DFT results

DFT (PBEsol) gives NbK3O2SeS (Cmc21) a hole mass (harmonic mean over directions) of 1.787 m_e and an energy relative to the Cm order of 0.235 meV/atom.
PET-OMat-S (machine-learned potential) gives Nb3Ba2O8 (C2/m) a lowest optical phonon at the zone centre (negative if imaginary) of -82.50 cm⁻¹.
r²SCAN+D3(BJ) gives MoTiS4 (P-6m2) (ε_biax = +1% in the (0001) plane) a strain normal to the (0001) plane of -0.373 %.
MACE-MPA-0 (machine-learned potential) predicts that BaMgF4 (Cmcm) (+1% uniaxial strain along [010]) has a volume of 15.4 Å³/atom. Measurements on unstrained BaMgF4 (Cmc21) find a volume of 14.50 Å³/atom (200 K, diffraction).
HSE06 hybrid DFT predicts that YbLaSe2S (Cmc21) (remark: 4f levels left out) has a computed smallest direct gap of 1.801 eV.
HSE06 hybrid DFT predicts that MnAg3Sc3Se8 (R-3m) (remark: doubtful: it includes the strain energy of another functional's geometry) has an energy of formation of -1.09 eV/atom.
OFR2 gives Al3FeSc4 (P4/mmm) (ε_biax = +2.4% in the (001) plane) a volume of 18.1 Å³/atom.
r2SCAN meta-GGA predicts that Pt2CaSrO6 (C2/m) (remark: doubtful) has a hole mass (harmonic mean over directions) of 2.200 m_e.
DFT (PBEsol) predicts that Mg2Y3Sn (P-3m1) has a lowest optical phonon at the zone centre (negative if imaginary) of 76.47 cm⁻¹.
WC gives Pt2Co (I4/mmm) (remark: doubtful: it includes the strain energy of another functional's geometry) an energy of formation of -0.09 eV/atom.
PBEsol+D3(BJ) predicts that CH4N2Se (P4/nmm) (at 0.5 GPa) has a hole mass (harmonic mean over directions) of 1.592 m_e.
MACE-MPA-0 (machine-learned potential) predicts that AlB4NP4 (R3m) has an energy of formation of -0.14 eV/atom.
SevenNet-l3i5 (machine-learned potential) predicts that VMo2S4 (C2/m) (-1.2% uniaxial strain along [001]) has a volume of 16.2 Å³/atom. As measured, unstrained VMo2S4 (C2/m) has a volume of 16.03 Å³/atom (diffraction).
DFT-LDA predicts that PtVTiS6 (Cm) (ε_biax = -3% in the (010) plane, all other strains zero) has a largest spin moment on one atom of 0.774 μB, an energy relative to the unstrained cell of 13.77 meV/atom and a mean in-plane stress, positive in tension of -4.730 GPa.
PBEsol+SOC predicts that CoMn3Y2Si4 (P-4m2) has a density of states within about 0.2 eV of the Fermi level of 0.717 states/eV per atom, a largest spin moment on one atom of 2.029 μB and a largest orbital moment on one atom, in size of 0.030 μB.
DFT (PBEsol) gives Au2Ti2C (R-3m) (remark: without LO-TO splitting) a top optical phonon of 677 cm-1.